Simulation summary

TaB in I41/amd by PBEsol, Reuss's bound at 300 K -> Reuss bulk modulus at 300 K by PBEsol 294 GPa [experiment: TaB (Cmcm): bulk modulus 302 GPa (compression measurement)]
NaPdIn4 in Pmma by PBEsol, Reuss's bound at 300 K -> Reuss bulk modulus at 300 K by PBEsol 44.1 GPa
Ga<sub>3</sub>LiPd<sub>2</sub> in P-3m1 by PBEsol, Reuss's bound at 300 K -> Reuss bulk modulus at 300 K by PBEsol 105.9 GPa
HfNb4SnC4 in R-3m by PBEsol, Reuss's bound at 300 K -> Reuss bulk modulus at 300 K by PBEsol 214 GPa
Sc2Re3Al in P63/mmc by PBEsol, Reuss's bound at 300 K -> Reuss bulk modulus at 300 K by PBEsol 187.9 GPa
Ni2SnP in Pnma by PBEsol, Reuss's bound at 300 K -> Reuss bulk modulus at 300 K by PBEsol 135.8 GPa
D023 Al<sub>3</sub>Hf by PBEsol, Reuss's bound at 300 K -> Reuss bulk modulus at 300 K by PBEsol 107 GPa
As<sub>2</sub>Au<sub>3</sub>Ca<sub>3</sub>Sn in P-62m by PBEsol, Reuss's bound at 300 K -> Reuss bulk modulus at 300 K by PBEsol 69 GPa
cubic HOY in F-43m by PBEsol, Reuss's bound at 300 K -> Reuss bulk modulus at 300 K by PBEsol 126 GPa
InRuTb<sub>2</sub> in Fm-3m by PBEsol, Reuss's bound at 300 K -> Reuss bulk modulus at 300 K by PBEsol 90.5 GPa
ThRu2SiC in Cmcm by PBEsol, Reuss's bound at 300 K -> Reuss bulk modulus at 300 K by PBEsol 203 GPa
S<sub>4</sub>SrTa<sub>2</sub> in Imm2 by PBEsol, Reuss's bound at 300 K -> Reuss bulk modulus at 300 K by PBEsol 84 GPa